First-principles data

1. Ba2Bi3 [Immm], -2% biaxial strain in the (001) plane: HSE volume 37.7 Å3/atom [experiment: unstrained Ba2Bi3 (Immm): volume = 38.43 Å³/atom (293 K, diffraction)]
2. YMn2Sn2 [I4/mmm]: r²SCAN (remark: not the ground state) lowest optical phonon frequency at Γ (imaginary shown as negative) 65.96 cm-1
3. SrAuSn [P63/mmc]: DFT-LDA (remark: doubtful: it relaxed to a cell whose proportions differ from the given one's by over 8%) D(E) averaged from about 0.2 eV below to about 0.2 eV above E_F 0.657 states/eV per atom
4. CuAl4Si [R-3m]: PET-OMAD-S (machine-learned potential) lowest optical phonon frequency at Γ (imaginary shown as negative) 94.75 cm-1
5. wolframite-type scandium orthotantalate [P2/c]: r²SCAN lowest optical phonon frequency at Γ (imaginary shown as negative) 115.6 cm-1, mean phonon thermal conductivity κ_ph at a temperature of 300 K 9.431 W/m·K, isotropic average of the lattice thermal conductivity tensor at room temperature in the absence of isotopic disorder 9.435 W/m·K
6. hexagonal Ni3Sn: GGA-PBEsol bulk resistivity at room temperature 10.8 μΩ·cm [experiment: resistivity = 6.5 μΩ cm (single crystal, 300 K, resistivity with current along c)]
7. CuZn2Ga [P4/mmm]: vdW-DF3-opt1 (remark: doubtful) average band velocity magnitude at E_F 9.475 10⁵ m/s
8. Cd3HgSe2STe [Cm]: r²SCAN+D3(BJ)-ATM m_e* 0.07 m0
9. Au2SnGeAs2 [P1]: GGA-PBEsol volume 22.8 Å3/atom
10. TiMoCN [P31m], on the lattice of HfMoCN: AM05 D(E) averaged from about 0.4 eV below to about 0.4 eV above E_F 0.487 states/eV per atom
11. CaNi3ZnAl [P2/m]: GGA-PBEsol lowest optical phonon frequency at Γ (imaginary shown as negative) 118.7 cm-1
12. Ba2HFBr2 [P-4m2]: GGA-PBEsol elastic stiffness coefficient c13 30.52 GPa, elastic stiffness coefficient c33 49.56 GPa, elastic stiffness coefficient c44 19.14 GPa, VRH Poisson's ratio 0.295, isotropic aggregate V_P 3.516 km s⁻¹, polycrystalline shear wave velocity 1.897 km s⁻¹
13. CsKWO2F4 [Cm]: RS-DDH calculated E_g (direct) 6.787 eV
14. In2Ga5P7 [I-4m2]: r²SCAN m_e* 0.19 m0
15. CsK2RbAu2P2 [Pm], -2% biaxial strain in the (001) plane: r²SCAN (remark: without LO-TO splitting) highest Γ-point phonon frequency 311 cm-1
16. MgSiP2O8 [C2/m]: PET-OMAD-S (machine-learned potential) Voigt–Reuss–Hill shear modulus 80.22 GPa, Young's modulus (Voigt–Reuss–Hill average) 188.5 GPa, VRH Poisson's ratio 0.175, isotropic aggregate V_P 7.818 km s⁻¹, polycrystalline shear wave velocity 4.907 km s⁻¹, Debye characteristic temperature from elastic data 745.0 K
17. BaPb3Se4 [Cmmm]: HSE calculated band-gap energy 1.29 eV
18. nitrogen monosulfide (NS) [P21/c], at 1.5 GPa: HLE17 (remark: doubtful: a label or description may not fit the structure that was computed) calculated band-gap energy 2.67 eV
19. BaGeTe2 [R-3m]: SCAN0 calculated band-gap energy 2.72 eV
20. TiZr2MoN4 [P3m1]: PET-OMat-S (machine-learned potential) lowest optical phonon frequency at Γ (imaginary shown as negative) 94.61 cm-1
21. Ba4AgAs [P2/m]: HISS D(E) averaged from about 0.2 eV below to about 0.2 eV above E_F 0.689 states/eV per atom
22. Ag2AlBSe4 [I-4]: mTASK m_e* 0.19 m0
23. Hg2Cd3S4Se [R3m]: DFT-LDA volume 25.2 Å3/atom
24. Rb2ZnGeSe4 [I-42m]: r²SCAN m_e* 0.55 m0
25. ordered Sc0.5Al0.5N [R-3m], at 4 GPa: DD-r²SCANH calculated E_g (direct) 3.935 eV
26. Bi4O4TeS [Cmmm]: SevenNet-0 (machine-learned potential) volume 19.4 Å3/atom
27. Cd2STe [P-4m2], +3.6% uniaxial strain along [100], other dimensions held: DFT-LDA energy difference ΔE with respect to the unstrained lattice 8.631 meV atom⁻¹, σ (uniaxial, tension positive) 2.848 GPa
28. VClBr3 [Pmn21]: r²SCAN+D3(BJ) volume 32.6 Å3/atom
29. CaZnSn [P63mc], at 0.5 GPa: GGA-PBEsol volume 22.6 Å3/atom [experiment: CaZnSn (P63mc) at ambient pressure: volume = 23.86 Å³/atom (diffraction)]
30. GaSiCN [P3m1]: PBEsol+D3 calculated band-gap energy 2.91 eV
31. SrSnC [P4/nmm]: HSE (remark: without LO-TO splitting) highest Γ-point phonon frequency 716 cm-1
32. Hg2Cd4S3Se3 [P3m1]: Stillinger-Weber (force field) Voigt–Reuss–Hill shear modulus 30.29 GPa, Young's modulus (Voigt–Reuss–Hill average) 77.52 GPa, elastic stiffness coefficient c11 102.0 GPa, elastic stiffness coefficient c12 39.89 GPa, elastic stiffness coefficient c13 34.87 GPa, elastic stiffness coefficient c33 104.4 GPa